formula  theory  isotropic modulus of rigidity [GPa]  polycrystalline elastic modulus E [GPa]  aggregate Poisson's ratio  elastic modulus C$_{11}$ [GPa]  elastic modulus C$_{12}$ [GPa]  elastic modulus C$_{13}$ [GPa]  experiment
cubic AlSb  rVV10  28.3  71.2  0.259  75.3  36.1  36.1  shear modulus 31.9 GPa, Young's modulus 83 GPa (polycrystal, 298 K), Poisson's ratio 0.26 (polycrystal, 298 K), C11 89.4 GPa (ZnS type, single crystal, adiabatic), C12 44.27 GPa (single crystal, 300 K)